With DFT-PBEsol, we obtain for a Hf₄C₃N(110) slab (P4/mmm) (4.6-Å-thick slab) a theoretical bandgap energy of 0.00 eV.
Experiment gives GeO2 (rutile, P42/mnm) a band gap of 4.68 eV. With hybrid DFT (HSE06), we obtain for GeO2 (Pnma) a theoretical bandgap energy of 5.06 eV.
Calculations on an InLa₃Ge(110) slab (Fmmm) (11.6-Å-thick slab) with hybrid DFT (HSE06) yield a theoretical bandgap energy of 0.00 eV.
Measurements on SnS (orthorhombic layered, Pnma) find a band gap of 1.15 eV (80 K, optical absorption). With LDA (VWN), we obtain for tin(II) sulfide (Cmc2₁) a theoretical bandgap energy of 0.85 eV.